{"compound": "beta-LiAsSe2", "method": "DFT (PBE)", "remark": "doubtful", "direction-averaged optical dielectric constant": 13.63, "isotropically averaged refractive index n(λ → ∞)": 3.692}
{"compound": "MgGeO2", "space_group": "Pm", "method": "DFT (PBEsol)", "direction-averaged optical dielectric constant": 4.744, "isotropically averaged refractive index n(λ → ∞)": 2.178}
{"compound": "Li4ClF3", "space_group": "Pm-3m", "method": "DFT (PBEsol)", "direction-averaged optical dielectric constant": 2.362, "isotropically averaged refractive index n(λ → ∞)": 1.537, "optical birefringence (extraordinary minus ordinary)": 0.000}
{"compound": "KNaTaNbO6", "space_group": "F-43m", "method": "DFT (PBEsol)", "direction-averaged optical dielectric constant": 5.838, "isotropically averaged refractive index n(λ → ∞)": 2.416, "optical birefringence (extraordinary minus ordinary)": 0.000}
{"compound": "Al3GaP4", "space_group": "P-43m", "method": "DFT (PBEsol)", "direction-averaged optical dielectric constant": 8.893, "isotropically averaged refractive index n(λ → ∞)": 2.982, "optical birefringence (extraordinary minus ordinary)": 0.000}
{"compound": "cubic Cu4I3Br", "space_group": "No. 215", "method": "PBEsol+U", "direction-averaged optical dielectric constant": 5.555, "isotropically averaged refractive index n(λ → ∞)": 2.357, "optical birefringence (extraordinary minus ordinary)": 0.000}
{"compound": "rhombohedral InF3", "space_group": "No. 167", "method": "DFT (PBE)", "direction-averaged optical dielectric constant": 2.257, "isotropically averaged refractive index n(λ → ∞)": 1.502, "optical birefringence (extraordinary minus ordinary)": 0.010, "measured": "refractive index 1.453 (at 589 nm, only one index listed)"}
{"compound": "Pb3Zr2TiO9", "space_group": "P3m1", "method": "DFT (PBE)", "direction-averaged optical dielectric constant": 6.415, "isotropically averaged refractive index n(λ → ∞)": 2.533, "optical birefringence (extraordinary minus ordinary)": -0.103}
{"compound": "Hf2SnGeO8", "space_group": "Immm", "method": "DFT (PBEsol)", "direction-averaged optical dielectric constant": 4.608, "isotropically averaged refractive index n(λ → ∞)": 2.147}
{"compound": "monoclinic Sc2TiSiO7", "space_group": "No. 8", "method": "DFT (PBEsol)", "direction-averaged optical dielectric constant": 4.140, "isotropically averaged refractive index n(λ → ∞)": 2.035}
{"compound": "cubic Zr3TiO8", "space_group": "No. 215", "method": "DFT (PBE)", "direction-averaged optical dielectric constant": 5.808}
{"compound": "TiGe3O8", "space_group": "Immm", "method": "DFT (PBE)", "direction-averaged optical dielectric constant": 5.328, "isotropically averaged refractive index n(λ → ∞)": 2.308}
{"compound": "Cs2PtCl3Br3", "space_group": "R3m", "method": "r2SCAN+D3(BJ)", "direction-averaged optical dielectric constant": 3.053}
{"compound": "Cu3AgO2", "space_group": "R-3m", "method": "DFT (PBEsol)", "remark": "doubtful", "direction-averaged optical dielectric constant": 9.496, "isotropically averaged refractive index n(λ → ∞)": 3.082}
{"compound": "orthorhombic Na2Li2AgCl3Br2", "space_group": "No. 44", "method": "DFT (PBEsol)", "direction-averaged optical dielectric constant": 3.378, "isotropically averaged refractive index n(λ → ∞)": 1.838}
{"compound": "monoclinic Al7InP6As2", "space_group": "No. 5", "method": "DFT (PBE)", "direction-averaged optical dielectric constant": 8.798}
{"compound": "cubic Be4SeS3", "space_group": "No. 215", "method": "PBE+D4", "direction-averaged optical dielectric constant": 5.460, "isotropically averaged refractive index n(λ → ∞)": 2.337, "optical birefringence (extraordinary minus ordinary)": 0.000}
{"compound": "orthorhombic Al4As3Sb", "space_group": "No. 38", "method": "DFT (PBE)", "remark": "doubtful", "direction-averaged optical dielectric constant": 10.53, "isotropically averaged refractive index n(λ → ∞)": 3.245}
{"compound": "rhombohedral YAlO3", "space_group": "No. 155", "method": "DFT (PBE)", "direction-averaged optical dielectric constant": 3.928, "isotropically averaged refractive index n(λ → ∞)": 1.982, "optical birefringence (extraordinary minus ordinary)": -0.079, "measured": "YAlO3 (Pnma): refractive index 1.96, size of the birefringence 0.017 (single crystal, at 589 nm); YAlO3 (orthorhombic distorted perovskite (Pbnm), Pnma): electronic permittivity 3.625 (single crystal, along b, 300 K, spectroscopic ellipsometry)"}
{"compound": "rhombohedral In2AlGaO6", "space_group": "No. 146", "method": "DFT (PBEsol)", "direction-averaged optical dielectric constant": 4.440, "isotropically averaged refractive index n(λ → ∞)": 2.107, "optical birefringence (extraordinary minus ordinary)": -0.062}
{"compound": "B1 LiBr", "method": "r2SCAN meta-GGA", "direction-averaged optical dielectric constant": 3.216, "isotropically averaged refractive index n(λ → ∞)": 1.793, "optical birefringence (extraordinary minus ordinary)": 0.000, "measured": "electronic permittivity 3.2 (table mostly at 300 K), refractive index 1.784 (NaCl type, at 589 nm, 291 K)"}
{"compound": "wurtzite MgS", "space_group": "No. 186", "method": "DFT (PBEsol)", "direction-averaged optical dielectric constant": 4.114, "isotropically averaged refractive index n(λ → ∞)": 2.028, "optical birefringence (extraordinary minus ordinary)": 0.029, "measured": "MgS (B1, Fm-3m): refractive index 2.271 (at 589 nm); MgS (rock salt, Fm-3m): electronic permittivity 5.1"}
{"compound": "cubic SiGe3C4", "space_group": "No. 215", "method": "DFT (PBE)", "direction-averaged optical dielectric constant": 7.829, "isotropically averaged refractive index n(λ → ∞)": 2.798, "optical birefringence (extraordinary minus ordinary)": 0.000}
{"compound": "fluorite-type MgF2", "space_group": "Fm-3m", "method": "DFT-LDA", "direction-averaged optical dielectric constant": 2.126, "isotropically averaged refractive index n(λ → ∞)": 1.458, "optical birefringence (extraordinary minus ordinary)": 0.000, "measured": "MgF2 (P42/mnm): refractive index 1.38 (approximate), size of the birefringence 0.012 (single crystal, green light, optically positive); MgF2 (rutile, P42/mnm): electronic permittivity 1.91"}
{"compound": "rhombohedral Ca2F3Cl", "space_group": "No. 160", "method": "r2SCAN meta-GGA", "direction-averaged optical dielectric constant": 2.396}
{"compound": "rock-salt LiCl", "space_group": "Fm-3m", "method": "DFT (PBEsol)", "direction-averaged optical dielectric constant": 3.073, "isotropically averaged refractive index n(λ → ∞)": 1.753, "optical birefringence (extraordinary minus ordinary)": 0.000, "measured": "electronic permittivity 2.78, refractive index 1.662 (NaCl type, at 589 nm, 291 K)"}
{"compound": "ScAlN2", "space_group": "R-3m", "method": "DFT (PBE)", "direction-averaged optical dielectric constant": 8.030, "isotropically averaged refractive index n(λ → ∞)": 2.834}
{"compound": "Y2VPO8", "space_group": "I-4m2", "method": "DFT (PBEsol)", "direction-averaged optical dielectric constant": 3.845, "isotropically averaged refractive index n(λ → ∞)": 1.961, "optical birefringence (extraordinary minus ordinary)": 0.179}
{"compound": "trigonal MgCd5S6", "space_group": "No. 157", "method": "DFT (PBEsol)", "direction-averaged optical dielectric constant": 5.749, "isotropically averaged refractive index n(λ → ∞)": 2.398}
{"compound": "ZrGeO4", "space_group": "F222", "method": "DFT (PBEsol)", "direction-averaged optical dielectric constant": 4.423, "isotropically averaged refractive index n(λ → ∞)": 2.103}
{"compound": "monoclinic Al6As4SbP", "space_group": "No. 8", "method": "DFT (PBE)", "direction-averaged optical dielectric constant": 9.850}
{"compound": "Ca4SnPbO8", "space_group": "P2/m", "method": "DFT (PBE)", "direction-averaged optical dielectric constant": 4.324, "isotropically averaged refractive index n(λ → ∞)": 2.079}